Task: estimate the N12 result for ordered Mg0.2Hg0.8S0.2Te0.8 in Imm2.
Answer: volume per atom 32.5 A^3/atom

Task: estimate the rev-vdW-DF2 result for Pt2IrMo3 in P4/mmm.
Answer: volume per atom 15.1 A^3/atom

Task: estimate the r2SCAN+D3(BJ) result for Zr3S2Se4 in R3 (ε_[0001] = -1%, uniaxial).
Answer: volume per atom 24.4 A^3/atom

Experimentally, Bi2S3 (Pnma) has a volume of 25.11 Å³/atom (diffraction).
Q: What does optPBE-vdW give for bismuth sulfide (Bi2S3) in R-3c?
A: The volume per atom is 28.5 A^3/atom.

Q: What does DFT (PBEsol) give for ordered In0.4Ga0.6N in I-4m2?
A: The volume per atom is 12.9 A^3/atom.

In experiments on Nb5Ni (Fd-3m), the volume is 16.44 Å³/atom (diffraction).
Task: estimate the hybrid DFT (HSE06) result for Nb5Ni in P4/mmm.
Answer: volume per atom 16.6 A^3/atom

Q: What does DFT (r2SCAN) give for ordered Cs0.5Rb1.5Se in P-4m2?
A: The volume per atom is 45.3 A^3/atom.

Task: estimate the DFT (PBEsol) result for ZnCd2Mg3S6 in P3m1.
Answer: volume per atom 22.7 A^3/atom

Experiment gives unstrained SiO2 (P42/mnm) a volume of 7.75 Å³/atom (diffraction).
Task: estimate the DFT (r2SCAN) result for rutile-type silica (ε_[100] = -1%, uniaxial).
Answer: volume per atom 7.8 A^3/atom

Task: estimate the DFT (PBEsol) result for CaRb2Cl2I2 in I4/mmm.
Answer: volume per atom 37.1 A^3/atom

Q: What does DFT (r2SCAN) give for AlCr3 in Pm-3n?
A: The volume per atom is 11.9 A^3/atom.

Task: estimate the SevenNet-l3i5 (machine-learned potential) result for VNi in P21/m.
Answer: volume per atom 11.8 A^3/atom